DFT results

Q: What does PBEsol give for HfAlNbN3 in P3m1?
A: The average volume per atom is 10.2 Å³/atom.

Task: estimate the r2SCAN+rVV10 result for orthorhombic Co2 Se1 in Cmcm.
Answer: electronic density of states near the Fermi level (within about 0.2 eV) 0.848 states/eV per atom, degree of spin polarisation around E_F -34.81 % and maximum site-projected spin moment 1.716 Bohr magnetons

Q: What does r²SCAN give for TaVPd in P4mm (at 3 GPa)?
A: The lattice parameter a is 3.155 Å, the lattice parameter c is 9.182 Å, the density is 12.29 g/cm³, the mean nearest-neighbour (NN) spacing is 2.654 Å, the shortest Ta–neighbor distance in the first coordination shell is 2.689 Å and the maximum first-shell Ta–neighbour separation r_max is 3.198 Å.

Q: What does SCAN give for triclinic C4H20Al4Cl2P2O6 in P-1 (remark: doubtful: it includes the strain energy of another functional's geometry)?
A: The formation energy per atom is -0.86 eV per atom.

Q: What does LDA give for cubic Al in Im-3m?
A: The average volume per atom is 16.3 Å³/atom.
When Al (Fm-3m) is measured, the volume is 16.41 Å³/atom (diffraction).

Task: estimate the HSE06 result for cubic Br6 Rb2 W1 in Fm-3m (constrained to the Rb2UBr6 lattice).
Answer: electronic density of states near the Fermi level (within about 0.2 eV) 1.405 states/eV per atom

Task: estimate the LAK result for orthorhombic Fe1 Lu3 O6 in Cmc21 (constrained to the La3FeO6 lattice).
Answer: total magnetic moment per atom 0.50 μB/atom

Q: What does SevenNet-0 (machine-learned potential) give for monoclinic Ag4 Cu1 Ir3 in P2/m?
A: The lowest q = 0 optical phonon frequency ν_opt (minus sign if imaginary) is 34.18 cm^-1.

Task: estimate the r²SCAN result for tetragonal Cu5 Pb1 Zn4 in P4/mmm.
Answer: electronic density of states near the Fermi level (within about 0.2 eV) 0.272 states/eV per atom

Task: estimate the PBEsol result for hexagonal Ce1 Pt2 Zn3 in P6/mmm (-3% biaxial strain in (0001), no Poisson relaxation) (remark: doubtful).
Answer: electronic density of states near the Fermi level (within about 0.2 eV) 1.204 states/eV per atom and maximum site-projected spin moment 0.001 Bohr magnetons

Q: What does PBEsol give for hexagonal Cd1 Mg1 Se3 Zn1 in P63mc?
A: The average electron effective mass is 0.10 m_0.

Task: estimate the r²SCAN result for monoclinic Al1 As8 Ga4 In3 in Pm ((010) plane strained biaxially by +1%).
Answer: lattice parameter a 6.857 Å, b lattice parameter 4.087 Å, lattice parameter c 14.39 Å, density 5.144 g/cm³, mean nearest-neighbour (NN) spacing 2.498 Å and shortest In–neighbor distance in the first coordination shell 2.594 Å